vdW-DF-C09 gives the (10-10) surface of Ca2NH [P-3m1] (12.0 Å film) (remark: doubtful) a computed minimum vertical band gap of 1.426 eV. In experiments on P (Cmce), a = 3.314, b = 10.48, c = 4.375 Å (A17 orthorhombic, 300 K, high-pressure powder XRD, on the paper's own axes) and the density is 2.7 g/cm³ (black phosphorus, approximate). PBE+D3(BJ) predicts that P [Cmce] has a cell parameter a of 3.317 Å, a cell parameter along the b axis of 10.19 Å, a lattice constant c of 4.173 Å, a ρ of 2.916 g/cm³, a nearest-neighbor distance averaged over all atoms of 2.223 Å and a mean bond length at the P site for 3-fold coordination of 2.231 Å. LDA gives Pt₃S₂Se₄ [C2/m] (remark: doubtful: it includes the strain energy of another functional's geometry) a formation enthalpy of -0.4 eV per atom. GGA-PBEsol predicts that L11 PtAg [R-3m] has an electronic DOS in a window of about ±0.2 eV centered on the Fermi energy of 0.401 states/eV per atom and a Fermi velocity averaged over the Fermi surface of 8.385 10⁵ m/s. GGA-PBE gives Sn_Si⁰ (next to 3 Si and 1 Sn) in SnSi₂ [C2/m] (36-atom host supercell) a mean outward NN displacement Δr around the defect of 0.174 Å and a greatest distance moved by any host atom of 0.181 Å. r²SCAN predicts that Si substituting for As (site 3 of 3) in In3Ga2P2As3 [R3m] (16.7% Si) (remark: doubtful: two programs disagree under PBEsol) has a volume change per atom of -0.386 %. GGA-PBE predicts that the (010) facet of PdNiGeSi [Pmn2₁] (5.5 Å thick film) has a computed energy band gap of 0.0 eV. GGA-PBEsol predicts that AlInGaAs3 [Cc] has an electron effective mass of 0.04 mₑ. GGA-PBEsol gives the (100) surface of CoFe [Cmmm] (5.6 Å film) a net magnetization of 2.3 μB/atom. LDA predicts that TiPtSe2Te2 [Pm] has an electronic DOS in a window of about ±0.2 eV centered on the Fermi energy of 0.253 states/eV per atom. GGA-PBEsol predicts that the (110) facet of FeCoNi [I4mm] (5.2 Å thick film) has an electronic DOS in a window of about ±0.2 eV centered on the Fermi energy of 1.240 states/eV per atom, a DOS spin polarization near E_F of -68.15 % and a highest spin magnetic moment among all atomic sites of 2.897 Bohr magnetons. GGA-PBE gives the (112̄0) facet of B₂NP [R3m] (5.8 Å thick film) an E_vac − E_VBM of 5.4 eV.